Simulation summary

Formula; Symmetry; Case; measured; Theory; Remark; Result
rutile-type IrO₂; -; pressure: 3 GPa; IrO2 (P42/mnm) at ambient pressure: volume 10.68 Å³/atom (diffraction); RPBE; -; atomic volume 10.9 A^3/atom
GaIn₂N₃; Immm, orthorhombic; -; -; r2SCAN; -; atomic volume 11.6 A^3/atom
rock-salt CsCl; Fm-3m; -; -; PW91; doubtful; hole effective mass mh* harmonically averaged over directions 1.850 m0
AgW₂; P-3m1, trigonal; -; -; RPBE; -; "mean density of states in a window of roughly ±0.2 eV centred on EF 0.700 states/eV per atom; average Fermi velocity 4.435 10⁵ m/s"
rhombohedral GeTe; -; uniaxial strain ε = -2% along [1-100]; unstrained GeTe (rhombohedral, R3m): a = 4.156, c = 10.663 Å (hexagonal axes), density 6.19 g/cm³; r2SCAN; -; "lattice parameter a 4.130 Å; lattice parameter c 11.14 Å; density ρ 5.986 g/cc; mean nearest-neighbour distance 2.784 Å; minimum first-shell distance around Ge 2.784 Å; longest Ge bond length in the first coordination shell 3.312 Å"
α-NaN₃; -; -; -; vdW-DF-C09; -; atomic volume 13.8 A^3/atom
MAX-phase Ti₂CGe; -; (0001)-plane biaxial strain: +2%; -; MACE-MPA-0 (machine-learned potential); -; "energy difference ΔE with respect to the unstrained lattice 10.26 meV per atom; average in-plane stress (σxx + σyy)/2 (tensile > 0) 5.891 GPa"
K4H3F; Pm-3m; -; -; PET-OMAD-S (machine-learned potential); -; bulk modulus B 16 GPa